Within DFT-PBE, MgMnS2 (Cm, #8) (remark: not the ground state) is found to have a largest spin moment on one atom of 4.208 μB.
Within DFT-r2SCAN, sodium manganese dioxide (P-1, #2) is found to have a largest spin moment on one atom of 3.588 μB. When it is measured, the ordered moment is 2.92 μB (for Mn, neutron powder diffraction).